With MACE-MPA-0 (machine-learned potential), we obtain for Cd2Pb2SSeTe2 in P1 (2 + 2 superlattice) a cell volume per atom of 30 Å³/atom.
Calculations on Hf4Pt2AlGa in Pmmm (m/n superlattice, m = 1, n = 1) with MACE-MPA-0 (machine-learned potential) yield a cell volume per atom of 18 Å³/atom.
With PBE, we obtain for TiVMo in Imma a cell volume per atom of 16 Å³/atom.
With PBE, we obtain for Mg2Cu4SnSi in P-3m1 (m/n superlattice, m = 2, n = 2) a cell volume per atom of 16 Å³/atom.
With rev-vdW-DF2, we obtain for TiMoSSe2Te in Pm (2 + 2 superlattice) a cell volume per atom of 22 Å³/atom.
With PBE, we obtain for TiTaSiGe in Pmm2 a cell volume per atom of 16 Å³/atom.
With PBE, we obtain for Hf2CN in P4/mmm (m/n superlattice, m = 3, n = 3) a cell volume per atom of 12 Å³/atom.
With PBEsol, we obtain for SnGe3Te2Se2 in Cm (4 + 4 superlattice) a cell volume per atom of 25 Å³/atom.
With PBEsol, we obtain for ordered Mo0.5W0.5B2 in P-3m1 (m/n superlattice, m = 4, n = 4) a cell volume per atom of 9 Å³/atom.
With PBE, we obtain for CrS2 in I-42d a cell volume per atom of 25 Å³/atom.
With PET-OMat-S (machine-learned potential), we obtain for A15 Mo3Ge in Pm-3n a cell volume per atom of 15 Å³/atom.
Calculations on TiVCN in P4/mmm with PET-OMat-S (machine-learned potential) yield a cell volume per atom of 9 Å³/atom.
Calculations on WS2 in P63/mmc with PBE+D3(BJ) yield a cell volume per atom of 17 Å³/atom. In the lab, WS2 (P63/mmc) shows a volume of 17.68 Å³/atom (diffraction).
With PBE, we obtain for anatase TiO2 a cell volume per atom of 12 Å³/atom. In the lab, TiO2 (I41/amd) shows a volume of 11.17 Å³/atom (diffraction).
With PBE, we obtain for K2Pb2PSb in P3m1 a cell volume per atom of 36 Å³/atom.
Calculations on InGaAl2P4 in Pm (2 + 2 superlattice) with GFN1-xTB (tight binding) yield a cell volume per atom of 23 Å³/atom.
With r2SCAN, we obtain for Na2TaNbO6 in Pmm2 (1 + 1 superlattice) a cell volume per atom of 12 Å³/atom.
Calculations on Pd2PbGe in Pmn2_1 with r2SCAN yield a cell volume per atom of 19 Å³/atom.
Calculations on PdGe in P63/mmc with PET-MAD-S 1.6 (machine-learned potential) yield a cell volume per atom of 17 Å³/atom. As measured, PdGe (Pnma) has a volume of 15.75 Å³/atom (diffraction).
Calculations on Pt2NiPdGe4 in P2_1 (m/n superlattice, m = 2, n = 2) with LDA yield a cell volume per atom of 15 Å³/atom.
With SevenNet-0 (machine-learned potential), we obtain for Ruddlesden–Popper Li2SrNb2O7 in I4/mmm a cell volume per atom of 12 Å³/atom. In experiments on Li2SrNb2O7 (I4/mmm), the volume is 11.76 Å³/atom (diffraction).
With PBEsol, we obtain for KLiTa2O6 in R3 a cell volume per atom of 12 Å³/atom.
With PBEsol, we obtain for ordered AlSb0.5As0.5 in P-4m2 (m/n superlattice, m = 1, n = 1) a cell volume per atom of 27 Å³/atom.
With PET-OMat-S (machine-learned potential), we obtain for PtNiSi2 in Pmn2_1 a cell volume per atom of 14 Å³/atom.